{"formula": "CsKS", "sg": "#166", "xc": "HSE06 hybrid DFT", "volume per atom [Å3/atom]": 40}
{"formula": "BaCuGe2", "sg": "#166", "xc": "PET-OMat-S (machine-learned potential)", "volume per atom [Å3/atom]": 24}
{"formula": "BiInS3", "sg": "#11", "xc": "DFT (PBEsol)", "volume per atom [Å3/atom]": 25}
{"formula": "ScTi", "sg": "#51", "xc": "r2SCAN meta-GGA", "volume per atom [Å3/atom]": 21}
{"formula": "SrLaAg2As2", "sg": "#164", "xc": "DFT (PBEsol)", "volume per atom [Å3/atom]": 24}
{"formula": "Ca2YGa3", "sg": "#123", "xc": "optB88-vdW", "volume per atom [Å3/atom]": 24}
{"formula": "CoV", "sg": "#221", "xc": "HSE06 hybrid DFT", "volume per atom [Å3/atom]": 12}
{"formula": "Mg3Hg3S4Te2", "sg": "P3m1", "xc": "rev-vdW-DF2", "volume per atom [Å3/atom]": 28}
{"formula": "MoCl6", "sg": "P-31m", "case": "at 2 GPa", "xc": "DFT-LDA", "volume per atom [Å3/atom]": 20}
{"formula": "CsKBr2", "sg": "#166", "case": "under an applied pressure of 2 GPa", "xc": "DFT (PBEsol)", "volume per atom [Å3/atom]": 36}
{"formula": "anti-K2NiF4-type Ca4As2O", "xc": "r2SCAN meta-GGA", "volume per atom [Å3/atom]": 23}
{"formula": "PtAl5", "sg": "C2/m", "xc": "EAM (force field)", "volume per atom [Å3/atom]": 16}
{"formula": "In5P2As3", "sg": "#8", "case": "under an applied pressure of 6 GPa", "xc": "HSE06 hybrid DFT", "volume per atom [Å3/atom]": 25}
{"formula": "YNbO4", "sg": "#216", "xc": "DFT (PBEsol)", "volume per atom [Å3/atom]": 32, "observed": "YNbO4 (C2/c): volume = 12.22 Å³/atom (diffraction)"}
{"formula": "GeSc2Te4", "sg": "#166", "case": "+0.5% (0001) biaxial strain", "xc": "DFT-LDA", "volume per atom [Å3/atom]": 28}
{"formula": "Ga5AlN4Sb2", "sg": "#25", "xc": "DFT-LDA", "volume per atom [Å3/atom]": 15}
{"formula": "LaFClI", "sg": "#160", "case": "-0.75% (0001) biaxial strain", "xc": "HSE06+D3", "volume per atom [Å3/atom]": 28}
{"formula": "Ni2Ag5", "sg": "#12", "xc": "DFT (PBEsol)", "volume per atom [Å3/atom]": 15}
{"formula": "Sn3SeS2", "sg": "#12", "xc": "HSE06 hybrid DFT", "volume per atom [Å3/atom]": 25}
{"formula": "Ba2PbGeO6", "sg": "#4", "xc": "MACE-MPA-0 (machine-learned potential)", "volume per atom [Å3/atom]": 19}
{"formula": "BaSrZnAs2", "sg": "#36", "xc": "DFT (PBEsol)", "volume per atom [Å3/atom]": 28}
{"formula": "Cd2MgSeTe2", "sg": "Cm", "xc": "PET-MAD-S 1.6 (machine-learned potential)", "volume per atom [Å3/atom]": 32}
{"formula": "SrMgZn4", "sg": "#191", "xc": "r2SCAN+SOC", "volume per atom [Å3/atom]": 21}
{"formula": "LaLu2Cu", "sg": "#99", "xc": "HSE06 hybrid DFT", "volume per atom [Å3/atom]": 28}
{"formula": "AgGa2BiSe2", "sg": "#119", "xc": "PET-MAD-S 1.6 (machine-learned potential)", "volume per atom [Å3/atom]": 27}
{"formula": "Ta3NbV2N6", "sg": "#174", "xc": "SCAN+rVV10", "volume per atom [Å3/atom]": 11}
{"formula": "Na7BiO6", "sg": "#146", "xc": "r2SCAN meta-GGA", "volume per atom [Å3/atom]": 14}
{"formula": "Zn2ScIn3O8", "sg": "#166", "xc": "MACE-MPA-0 (machine-learned potential)", "volume per atom [Å3/atom]": 13}
{"formula": "RbCsPb2As2", "sg": "#12", "xc": "HSE06 hybrid DFT", "volume per atom [Å3/atom]": 37}
{"formula": "VRh2Ni", "sg": "#123", "xc": "AM05", "volume per atom [Å3/atom]": 12}
{"formula": "CaAg2SiS4", "sg": "#121", "xc": "r2SCAN meta-GGA", "volume per atom [Å3/atom]": 23}
{"formula": "Zr4Se3S", "sg": "#107", "xc": "PET-OMAD-S (machine-learned potential)", "volume per atom [Å3/atom]": 19}